* SnGe2SiO8 (space group Immm, No. 71), uniaxial [001] strain of +1.5%: DFT (PBEsol) calculated direct band gap 1.893 eV
* LaWAs3 (space group R-3c, No. 167): DFT (PBEsol) V/N 22.2 Å³ per atom
* zinc-blende HfC: GW (G0W0 from PBE) (remark: doubtful: the step to a band edge, which was taken from another method's bands, may not hold here) calculated direct band gap 0.688 eV
* bcc Fe (space group Im-3m): revTPSS net magnetization 2.20 μ_B/atom; vs observed: saturation moment per atom = 2.22 μB (bulk)
* Ba2In2O5 (space group Ima2, No. 46): DFT (PBEsol) electron band mass 0.25 m_e
* Sc2In3AlN6 (space group Cm, No. 8), biaxially strained by -1.2% in the (001) plane: MACE-MPA-0 (machine-learned potential) strain energy 2.604 meV per atom, avg. in-plane stress (+ = tension) -3.173 GPa
* SrAl6HfO12 (space group C2, No. 5), biaxially strained by -0.75% in the (001) plane: DFT (PBE) V/N 12.6 Å³ per atom
* ordered MgS0.5Se0.5 (space group P3m1, No. 156), external pressure of 6 GPa: DFT (PBE) electron band mass 0.24 m_e
* TiAl5 (space group P-3m1): PET-MAD-S 1.6 (machine-learned potential) polycrystalline shear modulus in the Voigt-Reuss-Hill approximation 23.17 GPa, Young's modulus (Voigt–Reuss–Hill average) 63.87 GPa, C11 121.3 GPa, C12 67.16 GPa, C13 62.86 GPa, C33 165.8 GPa
* Ge3SnTi2O9 (space group P4/mmm, No. 123): DFT (PBEsol) calculated electronic band gap 1.37 eV
* β-GaSe (space group P6_3/mmc, No. 194): LDA (VWN) calculated electronic band gap 0.63 eV; vs observed: band gap = 2.0 eV
* ordered MoS1.5Se0.5 (space group P3m1, No. 156), uniaxial [11-20] strain of +0.5%: GFN1-xTB (tight binding) (remark: doubtful: it relaxed to a cell whose proportions differ from the given one's by over 8%) strain energy 0.199 meV per atom, σ (uniaxial, tension positive) 0.663 GPa
* Fe3Co4Ni5 (space group Pmm2, No. 25), sheared by +5.4% between the [001] and [010] axes: DFT (PBE) net magnetization 1.45 μ_B/atom
* PbRu3O8 (space group Cmmm, No. 65): DFT (PBE) a 6.555 Å, lattice parameter b 6.667 Å, unit-cell edge length c 6.397 Å, mass per unit volume 7.584 g/cm³, nearest-neighbor distance averaged over all atoms 1.984 Å, shortest Ru–neighbor distance in the first coordination shell 1.936 Å
* Fe2PtPd3Ni2 (space group Amm2, No. 38), uniaxial [010] strain of +1.2%: DFT (PBEsol) maximum distance from Pd to its first-shell neighbors 2.774 Å, mean ε_trans -0.464 %
* InGaTeSe (space group P2/m), -0.8% uniaxial strain along [001]: DFT (PBE) V/N 26.5 Å³ per atom
* YInB2N4 (space group Cm, No. 8): MACE-MPA-0 (machine-learned potential) V/N 12.6 Å³ per atom
* Pb3SnS4 (space group P4/mmm, No. 123): HSE06 hybrid DFT calculated direct band gap 0.209 eV
* Hf2ZrNiSi4 (space group Pm, No. 6): r2SCAN+rVV10 calculated electronic band gap 0.00 eV
* InFe3O6 (space group R3, No. 146), +2% equibiaxial strain in (0001), other strain components zero: SevenNet-l3i5 (machine-learned potential) strain energy 12.12 meV per atom, avg. in-plane stress (+ = tension) 8.405 GPa
* cubic LaH2, uniaxial [001] strain of +0.75%: PET-OMAD-S (machine-learned potential) lowest Γ-point phonon frequency excluding acoustic modes (imaginary reported as negative) 596.8 1/cm
* AgAuCrO4 (space group Pnma, No. 62): PBE+U net magnetization 0.00 μ_B/atom
* Mg2TiSiO6 (space group R3, No. 146), biaxially strained by +1.6% in the (10-10) plane: rigid-ion Morse (force field) V/N 10.1 Å³ per atom
* AgLiO (space group Cmme, No. 67): DFT (PBEsol) mass per unit volume 5.040 g/cm³, nearest-neighbor distance averaged over all atoms 1.881 Å, a 6.112 Å, lattice parameter b 6.127 Å, unit-cell edge length c 4.603 Å, average distance from the Li site to its 2 nearest neighbors 1.802 Å
* HfTiS2Se2, sheet, +0.8% biaxial strain in its plane: DFT (PBEsol) work function φ 5.50 eV
* ordered Cd0.5Zn0.5S (space group P3m1, No. 156), biaxially strained by +1.5% in the (11-20) plane: DFT (PBEsol) V/N 22.3 Å³ per atom
* vacancy-ordered double perovskite Cs2SnI6, biaxially strained by -1% in the (001) plane: r2SCAN meta-GGA calculated electronic band gap 0.38 eV
* AlScInN3 (space group C2/c, No. 15), ordering with C2 symmetry, 71% of pairs unlike: DFT (PBEsol) electron band mass 0.62 m_e
* Heusler TaRu2Al (space group Fm-3m, No. 225): DFT-LDA (remark: without LO-TO splitting) highest phonon wavenumber at q = 0 (without LO–TO splitting) 310 1/cm
* GePSe3 (space group C2/m, No. 12): TASK calculated direct band gap 1.609 eV
* WMo3S6Se2 (space group Cm, No. 8), biaxially strained by +3% in the (100) plane: GFN1-xTB (tight binding) (remark: doubtful: it relaxed to a cell whose proportions differ from the given one's by over 8%) harmonic average of the effective mass of holes over crystal directions 0.839 m_e, strain energy 18.37 meV per atom, avg. in-plane stress (+ = tension) 5.159 GPa
* L11 PtCu (space group R-3m, No. 166), biaxially strained by -1% in the (0001) plane: DFT (PBE) (remark: doubtful) strain energy 3.286 meV per atom